First-principles data

Formula & Symmetry & Functional & Remark & Cell volume per atom [Å³ per atom] & measured \\
\hline
LaRuRhAs$_{2}$ & I-4m2 & PBEsol & - & 18.6 & - \\
monoclinic barium bismuthate & C2/m & MACE-MPA-0 (machine-learned potential) & - & 17.2 & volume 16.42 Å³/atom (diffraction) \\
Co$_{2}$FeSn$_{3}$ & Cmmm & r2SCAN & not the ground state; doubtful: it relaxed to a cell whose proportions differ from the given one's by over 8% & 17.5 & - \\
Al$_{2}$WO$_{6}$ & P-31m & PBEsol & - & 9.3 & - \\